Computed values

With r2SCAN meta-GGA, we obtain for perovskite SmScO3 (remark: 4f moments left out) a net magnetic moment of 0.00 μB/atom.
Calculations on LiNbO3-type PbZnO3 (R3c) with r2SCAN meta-GGA yield a net magnetic moment of 0.00 μB/atom.
Calculations on CaIn2O4 (Fd-3m) with HSEsol yield a calculated least direct gap of 3.60 eV, a calculated band gap with spin-orbit coupling of 3.60 eV, a density of 5.70 g/cm³ and an energy above competing phases of 10 meV/atom. In experiments on CaIn2O4 (Pnma), the band gap is 3.2 eV (powder, approximate, RuO2-loaded photocatalyst). In experiments on CaIn2O4 (orthorhombic, Pnma), the band gap is 3.88 eV (powder, diffuse reflectance).
Calculations on the (001) surface of HgCd2Te2Se (I-4m2) with r2SCAN+rVV10 yield a surface energy of 0.22 J/m2.
Calculations on rhombohedral Y3InO6 (R-3) with PBE0 yield a formation energy of -3.21 eV/atom.
Calculations on v_Ga⁰ in δ-GaSe (Ga-rich conditions) with r2SCAN+rVV10 yield a formation energy of 2.66 eV.
With the study of doping limits (r2SCAN, against HSE06's band edges), we obtain for hexagonal CaCuSb (P63/mmc) a n-type doping limit below the conduction-band bottom of 0.47 eV, a p-type doping limit above the valence-band top of -1.59 eV and a lower doping limit of -1.59 eV.
Calculations on rhombohedral Gd3YO6 (21-34) (R-3) with r2SCAN+rVV10 yield a surface energy of 1.41 J/m2.
Calculations on the (001) surface of Hf2TiN3 (I4/mmm) with r2SCAN meta-GGA yield a surface energy of 1.28 J/m2.
With r2SCAN+U, we obtain for SrNiF6 (R-3m) a formation energy of -2.65 eV/atom.
Calculations on v_Cu⁰ in cubic ZrCu4Ag (F-43m) with r2SCAN meta-GGA yield a change of the net moment by a vacancy of 0.00 μB.
Calculations on beta-PbO (Pbcm) with vdW-DF-cx yield a density of 9.74 g/cm³ and an energy above competing phases of -188 meV/atom. Measurements on it find a density of 9.6 g/cm³ (β, orthorhombic (massicot)).
With r2SCAN meta-GGA, we obtain for trigonal Sc3Mg2Os (10-12) (P-3m1) a surface energy of 1.24 J/m2.
With HSE06 hybrid DFT, we obtain for La2NHCl2 (Ibam) a calculated band gap of 4.13 eV.
Calculations on Ni_i in alpha-BiNbO4 with the study of a defect (r2SCAN, against HSE06's band edges) yield a defect's formation energy in mid-gap, under the growth that favours it of -0.10 eV and an interstitial's formation energy in mid-gap, from its element of -0.10 eV.
With r2SCAN meta-GGA, we obtain for double perovskite LiBa2ReO6 a formation energy of -2.60 eV/atom.